First-principles data

Formula	Space group	System	Functional	Remark	Cell volume per atom [Å^3/atom]	measured
calcite calcium carbonate	R$\bar{3}$c, No. 167	-	MACE-MPA-0 (machine-learned potential)	-	12.6	volume = 12.27 Å³/atom (diffraction)
PbZrO3	P4mm	-	rev-vdW-DF2	-	14.7	PbZrO3 (Pbam): volume = 14.27 Å³/atom (100 K, diffraction)
rhombohedral KO$_{3}$Pd$_{2}$	R$\bar{3}$m, No. 166	-0.5% biaxial strain in the (0001) plane	PET-OMat-S (machine-learned potential)	-	17.2	unstrained KO3Pd2 (R-3m): volume = 16.66 Å³/atom (293 K, diffraction)
monoclinic Co$_{4}$NbNi$_{3}$Si$_{4}$	Pm, No. 6	-	PET-OMat-S (machine-learned potential)	-	11.6	-
monoclinic O$_{5}$TaV	Cm, No. 8	-	MACE-MPA-0+D3(BJ) (machine-learned potential)	-	13.2	O5TaV (Pnma): volume = 16.19 Å³/atom (diffraction)
tetragonal GeO$_{3}$Zr	I4/m, No. 87	at 0.5 GPa	DFT-PBE	-	16.6	-
monoclinic Co$_{2}$NiRuSi$_{8}$	Cm, No. 8	at 12 GPa	GFN1-xTB (tight binding)	-	13.6	-
monoclinic WO3	P21/c	+2% uniaxial strain along [010]	DFT-PBEsol	-	13.9	unstrained WO3 (P21/c): volume = 13.24 Å³/atom (diffraction)
HfZrO4	P21	-1.2% biaxial strain in the (001) plane	DFT-PBEsol	-	11.3	-
orthorhombic CNTa$_{2}$	Imm2, No. 44	Imm2 order with 62% unlike pairs	DFT (r2SCAN)	-	11.1	-
orthorhombic GeSi$_{3}$Ti$_{2}$W$_{2}$	Pmm2, No. 25	-1% biaxial strain in the (010) plane	PET-OMat-S (machine-learned potential)	-	14.8	-
BaHgS2	R-3m	-	DFT-PBE	-	39.7	BaHgS2 (Pmc21): volume = 27.86 Å³/atom (296 K, diffraction)
Pb2TiSnO6	Fm-3m	+2% uniaxial strain along [110]	PET-MAD-S 1.6 (machine-learned potential)	-	13.0	-
fluorite-type CoSi2	Fm-3m	-1% biaxial strain in the (001) plane	GFN1-xTB (tight binding)	-	13.6	unstrained CoSi2 (Fm-3m): volume = 12.87 Å³/atom (diffraction)
trigonal FNa$_{2}$P	P3, No. 143	-0.75% uniaxial strain along [0001]	DFT-PBEsol	-	18.6	-
hexagonal Fe$_{4}$Hf$_{3}$Ho$_{6}$P	P6$_{3}$/mmc, No. 194	-	DFT-PBE	-	20.8	-
monoclinic Ni$_{3}$PdSi$_{4}$	Pm, No. 6	+1.2% uniaxial strain along [001]	GFN1-xTB (tight binding)	doubtful: it relaxed to a cell whose proportions differ from the given one's by over 8%	14.4	-
trigonal HfS$_{2}$SnTe$_{2}$	P3m1, No. 156	+0.5% biaxial strain in the (0001) plane	PBE+D3(BJ)	-	26.5	-
HfTa	Cmmm	-	PBE+rVV10L	-	19.8	-
NbRu3O8	Cmmm	-	GFN1-xTB (tight binding)	-	10.7	-
B2 nickel monosilicide	-	-	RPBE	-	11.8	NiSi (Pnma): volume = 12.10 Å³/atom (diffraction)
rhombohedral BiSbTe$_{3}$	R3m, No. 160	-	PET-OMat-S+D3(BJ) (machine-learned potential)	-	32.9	-
cubic CuPt$_{7}$	Fm$\bar{3}$m, No. 225	-	EAM (force field)	-	14.5	volume = 14.77 Å³/atom (diffraction)
NiCu2Zn	P4/mmm	+1.5% uniaxial strain along [001]	DFT-PBE	-	12.1	unstrained NiCu2Zn (P4/mmm): volume = 12.01 Å³/atom (diffraction)